{"compound": "NiPtFe2", "space_group": "Pmmm", "system": "(110) surface plane, 4.3 Å film", "method": "DFT-PBE", "specific surface energy [J m-2]": 1.85}
{"compound": "InAl3BP5", "space_group": "Cm", "method": "rSCAN", "calculated E_gap [eV]": 1.15}
{"compound": "ReMoW2S8", "space_group": "Pm", "system": "sheet, 2 layers", "method": "r2SCAN+D3(BJ)", "electronic DOS in a window of about ±0.2 eV centered on the Fermi energy [states/eV per atom]": 0.362}
{"compound": "Sb2Se3", "system": "Ge-on-Sb substitution (GeSb) (6-fold site) in a sheet, 4.17% Ge", "method": "PW91", "net μ_spin per cell [μ_B]": 1, "highest spin magnetic moment among all atomic sites [μ_B]": 0.190}
{"compound": "SiO2", "space_group": "Pna21", "system": "(010) surface plane, 10.6 Å film", "expt.": "SiO2 (phase not stated): mean surface energy 0.287 J/m²", "method": "DFT-PBE", "remark": "doubtful: it includes the strain energy of another functional's geometry", "specific surface energy [J m-2]": 1.94}
{"compound": "4H-SiC", "space_group": "P63mc", "system": "(10-10) surface plane, 10.7 Å film, hydrogen-capped", "method": "r2SCAN+rVV10", "conduction band minimum below the vacuum level [eV]": 2.27}
{"compound": "Fe2Ni", "system": "(10-10) film, about 10 Å thick ({211} on the underlying cubic axes), with Al for the outermost Fe", "method": "DFT-PBE", "work function [eV]": 4.24}
{"compound": "Ti5Se4", "space_group": "I4/m", "method": "DFT-PBE", "electronic DOS in a window of about ±0.4 eV centered on the Fermi energy [states/eV per atom]": 0.756}
{"compound": "SnSi2Ge3", "space_group": "Imm2", "system": "(010) surface plane, 12.1 Å film, hydrogen-capped", "method": "DFT-r2SCAN", "VBM depth below vacuum [eV]": 4.28}
{"compound": "BaTeO3", "space_group": "P21/m", "system": "(001) surface plane, 6.8 Å film", "method": "DFT-PBEsol", "conduction band minimum below the vacuum level [eV]": 1.50}
{"compound": "B3 BeTe", "system": "(110) surface plane, 6.0 Å film", "method": "DFT-HSE06", "VBM depth below vacuum [eV]": 5.91}
{"compound": "InCu2LaO4", "space_group": "C2/m", "system": "(010) surface plane, 9.1 Å film", "method": "DFT-r2SCAN", "conduction band minimum below the vacuum level [eV]": 2.39}
{"compound": "CoF3", "space_group": "R-3c", "system": "(10-10) surface plane, 4.4 Å film", "method": "PET-OMat-S (machine-learned potential)", "remark": "not the ground state", "specific surface energy [J m-2]": 0.22}
{"compound": "KLaTiO4", "space_group": "P4/nmm", "system": "(100) surface, 5.7 Å film", "expt.": "bulk KLaTiO4 (P4/nmm): band gap 4.09 eV (powder)", "method": "DFT-r2SCAN", "calculated E_gap [eV]": 2.71}
{"compound": "NbW", "system": "(100) film, about 10 Å thick", "method": "DFT (LDA)", "electronic DOS in a window of about ±0.2 eV centered on the Fermi energy [states/eV per atom]": 1.215}
{"compound": "TiSiO4", "space_group": "Pmn21", "method": "DFT-PBE", "atomic volume [Å³ per atom]": 9.4}
{"compound": "TiTaSi2", "space_group": "Immm", "system": "(010) surface, 6.8 Å film", "method": "DFT-PBE", "work function [eV]": 3.84}
{"compound": "MoWTa", "space_group": "Fmm2", "method": "PET-OMAD-S (machine-learned potential)", "atomic volume [Å³ per atom]": 16.1}
{"compound": "Ni6PtFe", "space_group": "P4/mmm", "method": "DFT (LDA)", "electronic DOS in a window of about ±0.4 eV centered on the Fermi energy [states/eV per atom]": 1.323, "DOS spin polarization near EF [%]": -45.40, "highest spin magnetic moment among all atomic sites [μ_B]": 2.764}
{"compound": "Pt4TeS3Se4", "system": "sheet", "method": "DFT-PBEsol", "remark": "doubtful", "VBM depth below vacuum [eV]": 5.76}
{"compound": "AlIn5As6", "space_group": "Cm", "method": "DFT-PBEsol", "remark": "without LO-TO splitting", "ω_max(Γ) [1/cm]": 328}
{"compound": "ZnMg2Cl6", "space_group": "C2/m", "method": "PBE+D3", "remark": "doubtful", "directionally averaged hole effective mass (harmonic mean) [m_0]": 2.286}
{"compound": "Pt8GeSi7", "space_group": "Pm", "system": "As-on-Si substitution (AsSi) (site 2 of 7), 14.3% As", "method": "DFT-PBEsol", "electronic DOS in a window of about ±0.4 eV centered on the Fermi energy [states/eV per atom]": 0.284}
{"compound": "AlInN2", "space_group": "P3m1", "system": "neutral Al monovacancy (VAl), 36-atom cell", "method": "DFT-PBEsol", "mean radial shift ⟨Δr⟩ of the defect's first neighbours (negative if inward) [Å]": 0.354, "max. displacement of host atoms [Å]": 0.396}
{"compound": "MnSb", "system": "(11-20) film, about 8 Å thick, with Ni for the outermost Mn", "method": "DFT-PBEsol", "electronic DOS in a window of about ±0.2 eV centered on the Fermi energy [states/eV per atom]": 0.772, "DOS spin polarization near EF [%]": -5.49, "highest spin magnetic moment among all atomic sites [μ_B]": 2.517}
{"compound": "NbFeSe4", "space_group": "Cm", "system": "sheet, 1 layer", "method": "r2SCAN+rVV10", "remark": "doubtful: it includes the strain energy of another functional's geometry", "cleavage energy [J m-2]": 0.33}
{"compound": "TaAlBa2O6", "space_group": "Fm-3m", "method": "DFT (LDA)", "calculated maximum gap around the Fermi energy [eV]": 3.531, "calculated HOMO-LUMO gap [eV]": 3.531}
{"compound": "SnGeSb2Te5", "space_group": "Cm", "system": "(010) surface plane, 6.1 Å film", "method": "DFT-PBEsol", "VBM depth below vacuum [eV]": 4.37}
{"compound": "SnSSe", "space_group": "P3m1", "expt.": "SnSSe (alloy, P-3m1): band gap 1.59 eV (nanostructure, diffuse reflectance)", "method": "HSE06@PBE", "calculated maximum gap around the Fermi energy [eV]": 1.059, "calculated HOMO-LUMO gap [eV]": 1.059}
{"compound": "TiHfS4", "space_group": "Pc", "system": "(010) surface plane, 12.4 Å film", "method": "DFT-PBE", "conduction band minimum below the vacuum level [eV]": 5.19}
{"compound": "AlInNSb", "space_group": "R3m", "method": "PW91", "electronic DOS in a window of about ±0.2 eV centered on the Fermi energy [states/eV per atom]": 0.245}
{"compound": "HfAl2CdO6", "space_group": "P-3m1", "system": "(11-20) surface plane, 6.8 Å film", "method": "HSE06@PBE", "calculated min. direct gap [eV]": 3.756}